Calculated properties

Within GW (G0W0@PBEsol), BaPbZr₂O₆ in Pmm2, No. 25 is found to have a calculated smallest direct gap of 4.681 eV. Ga₆Al₂TeSe₇ in P3m1, No. 156 (+1% biaxial strain in the (10-10) plane) was studied in HSE06@PBE, where its calculated smallest direct gap equals 1.227 eV. K₂Ge₂Si₂O₇ in P-3m1, No. 164 was studied in HSE06@PBE, where its calculated smallest direct gap equals 4.846 eV. SnGe3O8 in P3m1 (on the lattice of SnSi3O8) was studied in revPBE+D3(BJ), where its calculated smallest direct gap equals 3.262 eV. Within LDA, GaInB₂N₄ in Cm, No. 8 is found to have a calculated smallest direct gap of 1.977 eV. As measured, unstrained CsPbBr1.5Cl1.5 (alloy, Pnma) has a band gap of 2.6 eV (diffuse reflectance). Cs₂Pb₂Cl₃Br₃ in P-4m2, No. 115 (+2% biaxial strain in the (001) plane, other dimensions held) was studied in PBEsol, where its calculated smallest direct gap equals 1.717 eV. Within PBEsol, an isolated sheet of SnZrTiS₆ is found to have a calculated smallest direct gap of 0.868 eV. An isolated sheet of palladium diselenide was studied in WC, where its calculated smallest direct gap equals 1.478 eV.